First-principles data

r2SCAN predicts that the (110) surface of Nb2Mo3 [P4/mmm] (6.7 Å film) has a surface energy of 2.9 J/m2.
r2SCAN gives rhombohedral HfScZnAl3 [R3m] a density of 5.985 g/cm³, a mean distance to the nearest neighbour of 2.758 Å, a mean distance from Sc to its 16 nearest neighbours of 3.116 Å and a mean distance from Hf to its 16 nearest neighbours of 3.115 Å.
r²SCAN+rVV10 gives a sheet of InSbGeTe4 [R3m] (1 layer) a mean distance to the nearest neighbour of 2.944 Å, a height between the outermost atoms of 10.57 Å and a lattice constant a of 4.244 Å.
r2SCAN predicts that the tetragonal Ca4AlSn3(101) surface [I4/mcm] (8.0 Å film) has a work function of 3.3 eV.
r2SCAN predicts that a neutral B interstitial in Ir7In [Fm-3m] (32-atom cell, Ir-rich) (remark: doubtful) has a formation energy of 0.9 eV.
mTASK predicts that the (001) surface of SnF3 [Fm-3m] (13.0 Å film) has an electron affinity of 3.4 eV.
mBEEF predicts that cubic V14PdIr [Pm-3m] has a formation energy of -0.2 eV/atom.
PBEsol gives the point defect Va_Cu⁰ in tetragonal PtNiCu2 [I4/mmm] (32-atom cell) (remark: doubtful: the cells may be in different spin or electronic states, so their differences needn't come from the stated change) a density of states within about 0.4 eV of the Fermi level of 1.382 states/eV per atom.
r2SCAN gives the point defect Mg_Zn (site 1 of 2) in tetragonal Au8AgZn5 [I-4] (1 in 10) a substitution energy of -0.5 eV.
HSE06 gives Zr3Ti3GaSb2 [P-62m] a density of states within about 0.4 eV of the Fermi level of 0.287 states/eV per atom, a shear modulus (Hill average) of 78.70 GPa, a Young's modulus (Hill average) of 195.8 GPa, an elastic constant C11 of 231.5 GPa, an elastic constant C12 of 79.01 GPa and an elastic constant C13 of 82.02 GPa.
PET-OMat-S (machine-learned potential) gives the point defect Ga_Co (site 3 of 3) in tetragonal Mn3Co4Pt [P-4m2] (1 in 16) a substitution energy of -0.6 eV.
r²SCAN+rVV10 gives the point defect W_As in trigonal Ge2As2Te5 [P-3m1] (1 in 8) a lattice constant a of 4.111 Å, a lattice constant c of 16.85 Å, a mean distance from the doped site to its 6 nearest neighbours of 2.796 Å and a change in volume per atom of -0.259 %.
LDA gives the (100) surface of Rb2AgBiCl6 [I4/m] (11.0 Å film) an electron affinity of 4.1 eV.
PBEsol predicts that Ga substituting for Ru in Ru2Al3 [I4/mmm] (1 in 18) (remark: doubtful) has a substitution energy of 1.4 eV.
HSE06 predicts that a neutral Si vacancy in BaCuSi [P213] (24-atom cell) has a density of states within about 0.4 eV of the Fermi level of 0.422 states/eV per atom.
PET-OMAD-S (machine-learned potential) predicts that monoclinic ordered Ta0.75Nb0.25W2 [Cm] has a bulk modulus of 250 GPa.
r2SCAN gives the (10-10) surface of CoAg2Cu3 [P-3m1] (9.2 Å film) a mean distance to the nearest neighbour of 2.514 Å, a distance between the film's outermost nuclei of 8.802 Å and a shortest distance between two atoms of 2.357 Å.
SevenNet-0 (machine-learned potential) predicts that orthorhombic Nb2V4MoMn [Cmmm] has a formation energy of -0.1 eV/atom.
MACE-MPA-0 (machine-learned potential) predicts that hexagonal Zr6CoIn2 [P-62m] has a shear modulus (Hill average) of 41.79 GPa, a Young's modulus (Hill average) of 110.4 GPa, an elastic constant C11 of 163.2 GPa, an elastic constant C12 of 77.13 GPa, an elastic constant C13 of 81.19 GPa and an elastic constant C33 of 123.8 GPa.
rev-vdW-DF2 gives the point defect Ti_Zr in tetragonal Zr2PdSb3 [P-4m2] (25% Ti) a density of states within about 0.4 eV of the Fermi level of 0.600 states/eV per atom.
r2SCAN predicts that the point defect Bi_Co in L10 CoPt [P4/mmm] (1 in 16) has a density of states within about 0.4 eV of the Fermi level of 0.784 states/eV per atom, a spin polarisation near the Fermi level of -62.89 % and a largest spin moment on one atom of 2.180 μB.
mBEEF predicts that the point defect Va_Pb⁰ in monoclinic lead selenate (PbSeO4) [P2_1/c] (24-atom cell) has a computed widest gap near the Fermi level of 2.460 eV and a computed gap between filled and empty levels of 0.764 eV. As measured, undoped PbSeO4 (P21/c) has a band gap of 4.3 eV (powder, diffuse reflectance).
PBEsol gives the point defect Li_i⁰ in tetragonal Tl2CrFeF6 [I4/mmm] (30-atom cell) a net spin moment of the cell of 23 μB.
PBEsol+DMFT predicts that the point defect Al_Ru⁰ in tetragonal RuPt4Cu2Al [P4/mmm] (32-atom cell) has a largest lasting moment of a d shell in the paramagnet of 0.847 μB and a largest instantaneous moment of a d shell of 1.724 μB.
SevenNet-l3i5 (machine-learned potential) predicts that the point defect Ga_Si (site 2 of 3) in rhombohedral Si7CGe6 [R3] (1 in 14) has a substitution energy of -0.1 eV.
PBEsol gives trigonal dimanganese nitride (Mn2N) [P-31m] a density of states within about 0.4 eV of the Fermi level of 0.944 states/eV per atom, a spin polarisation near the Fermi level of 6.91 % and a largest spin moment on one atom of 1.672 μB. Measurements on Mn2N (orthorhombic, Pbcn) find an ordered moment of 1.6 μB (for Mn, 120 K).
TASK predicts that Ca4GeTe2S3 [C2] has a hole mass (harmonic mean over directions) of 0.672 m_e.
r²SCAN+D4 gives monoclinic ordered Sb2S0.5Te2.5 [Cm] (remark: doubtful: the gap is so narrow that the bands may be inverted) a hole mass (harmonic mean over directions) of 0.141 m_e.
HSE06 gives triclinic ZnCdMnNbO6 [P1] a mean distance from Cd to its 3 nearest neighbours of 2.166 Å.
PBEsol gives monoclinic Ti2Ni3PdSi2Ge2 [C2] a formation energy of -0.5 eV/atom.
optB86b-vdW predicts that a neutral Pt-on-Al antisite (next to 6 Al and 8 Ni) in PtNi5Al6 [Pmmm] (24-atom cell, from the pure elements) (remark: doubtful: it includes the strain energy of another functional's geometry) has a formation energy of 0.5 eV.
HSE06 gives the point defect Bi_Sb in monoclinic Zn3SbI3 [Pm] (1 in 4) (remark: doubtful: it includes the strain energy of another functional's geometry) a substitution energy of 0.5 eV.